Crystal, Space group, Case, experiment, Method, Calculated band gap [eV]
monoclinic TaVO4(001) surface, P2_1/c, 10.0 Å thick film, -, HSE, 2.56
triclinic NaBH3(010) surface, P-1, 12.7 Å thick film, -, GGA-PBEsol, 4.07
YGaI, P-3m1, "sheet, 2 layers", -, SG4, 0.00
monoclinic Mo2W2V7(100) surface, C2/m, 10.8 Å thick film, -, HSE03, 0.00
rhombohedral Pd6TeS5, R32, -, -, GGA-PBEsol, 0.00
scheelite-type MoCaO4(101) surface, I4_1/a, 9.5 Å thick film, "bulk MoCaO4 (tetragonal scheelite, I41/a): band gap 4.5 eV (single crystal, optical absorption)", HSE, 5.38
Ca2SnTe3, Immm, "(100) surface, 8.9 Å film", -, HISS, 1.33
Sr4Mg3Zn2, C2/m, -, -, HSE, 0.00
monoclinic Lu2Si2O7(010) surface, P2_1/c, 5.3 Å thick film, "bulk Lu2Si2O7 (C2/m): optical gap 7.15 eV (10 K, exciton peak in synchrotron VUV luminescence excitation)", HSE, 5.10
orthorhombic Ga2Pd3Mg3(010) surface, Cmcm, 9.9 Å thick film, -, HSE, 0.00
orthorhombic Zn2MgS3(100) surface, Cmc2_1, 5.8 Å thick film, -, GGA-PBEsol, 3.15
cubic Rh2MnSc(110) surface, Fm-3m, 6.5 Å thick film, -, GGA-PBEsol, 0.00
orthorhombic Sn2Pd5(010) surface, Ibam, 12.5 Å thick film, -, HSE, 0.00
monoclinic HfSe3, P2_1/m, -, "optical gap 1.02 eV (ZrSe3 type, diffuse reflectance spectroscopy)", HSE06+D3, 1.09
tetragonal LaMgSi2(110) surface, I4_1/amd, 7.6 Å thick film, -, r2SCAN+SOC, 0.00
Ir3Zn, P-6m2, -, -, HSE12s, 0.00